Simulation summary

Within LDA, LiTaO3 in C2/m is found to have a V/N of 11 Å3/atom. Experiment gives LiTaO3 (R3c) a volume of 10.56 Å³/atom (diffraction).

A substitutional Cl impurity at the S site (next to 3 Ti) in S2 Se2 Ti1 V1 in P3m1 (dopant: Cl, 25%) was studied in PBEsol, where its density of states N(E) averaged over approximately E_F ± 0.4 eV equals 0.507 states/eV per atom, its spin polarisation in the vicinity of the Fermi level equals -6.83 %, its net μ_spin per cell equals 2.019 μB and its largest on-site spin moment equals 0.808 μB.

A neutral vacant Pb site (next to 4 Si) in C1 Pb3 Si2 in I-4m2 (30 atoms per supercell) was studied in r2SCAN, where its density of states N(E) averaged over approximately E_F ± 0.4 eV equals 0.230 states/eV per atom.

Within PET-MAD-S 1.6 (machine-learned potential), Ge1 O4 Ti1 in Pnc2 is found to have a V/N of 10 Å3/atom.

An atomically thin sheet of Pb8 S7 Se1 was studied in revTPSS (remark: doubtful: the cell and its end members may not have kept one structure), where its ΔE_mix vs. isostructural 2D PbSe and 2D PbS equals 2.608 meV atom⁻¹.

Within PBEsol, a (11-20)-oriented WC-type NbN surface (7.3 Å thick film) is found to have a density of states N(E) averaged over approximately E_F ± 0.2 eV of 0.550 states/eV per atom.

Within PBE, an atomically thin sheet of Hf3 Nb1 S8 is found to have a computed band gap E_g of 0.0 eV.

Within revPBE+D3(BJ), a (10-10)-oriented 2H-GeC surface (H-terminated 11.3 Å slab) is found to have an electron affinity of 1.5 eV.

Within PBE, Hg substituting for Al (next to 3 Ag, 6 Al and 3 Cu) in AgCu2Al2 in R3m (1 in 14) is found to have a substitution energy E_sub of 0.7 eV.

Ag4IBr3 in Pm-3m was studied in PBEsol, where its formation energy from the elements equals -0.4 eV atom⁻¹.

Within SevenNet-l3i5 (machine-learned potential), C3 Hf2 N3 Nb1 Zr3 in P31m is found to have a compression modulus of 255 GPa.

Ag1 Al3 La1 in I4mm was studied in PBE, where its a equals 4.373 Å, its c lattice constant equals 11.14 Å, its density equals 5.110 g/cm3, its nearest-neighbor distance averaged over all atoms equals 2.715 Å and its smallest interatomic separation equals 2.551 Å.

Al1 As2 Ga1 In4 P4 in Cm was studied in PBE, where its effective mass of electrons equals 0.04 m0.

a (0001)-oriented β-Ge3N4 surface (4.6 Å thick film) was studied in PBE+D3, where its E_surf equals 2.2 J/m².

Within PBEsol, a substitutional Co impurity at the Ni site in vaesite (NiS2) (1 out of 8) is found to have a density of states N(E) averaged over approximately E_F ± 0.4 eV of 0.712 states/eV per atom.

A neutral vacant Au site in Au1 Ga2 in Fm-3m (supercell of 24 atoms, under gallium-rich conditions) was studied in PBEsol, where its E_f equals 0.8 eV.

a (11-20)-oriented Al1 As4 Ga3 surface in P3m1 (4.0 Å thick film) was studied in r2SCAN, where its E_surf equals 0.6 J/m².

A neutral B interstitial in Al2 C3 Zr5 in C2/m (30-atom supercell, referenced to the pure elements) was studied in r2SCAN (remark: doubtful: it includes the strain energy of another functional's geometry), where its E_f equals -0.2 eV.

Within PBEsol, the (010) surface of CdCrTe2 in R3m (4.5 Å film) is found to have a largest on-site spin moment of 3.385 μB.

Within PBEsol, a (11-20)-oriented Br1 Cl4 Na5 surface in R-3m (6.0 Å thick film) is found to have an ionization potential (IP) of 5.9 eV.

Within r2SCAN, Fe in Fm-3m (remark: doubtful) is found to have a density of states N(E) averaged over approximately E_F ± 0.2 eV of 1.541 states/eV per atom and an average Fermi velocity of 3.878 10⁵ m/s.

Within LDA, a neutral vacant P site in As1 In3 P2 in P-3m1 (24 atoms per supercell) (remark: doubtful) is found to have a density of states N(E) averaged over approximately E_F ± 0.4 eV of 0.374 states/eV per atom.

Within HSE06@PBE, a (11-20)-oriented Pb2 Se1 Sn1 Te2 surface in P-3m1 (8.9 Å thick film) is found to have an electron affinity of 3.6 eV.

Within PET-OMAD-S (machine-learned potential), Al1 Ru3 Si2 in P-3m1 is found to have an isotropic aggregate V_S of 3.592 km s⁻¹ and a θ_D from elastic constants of 515.0 K.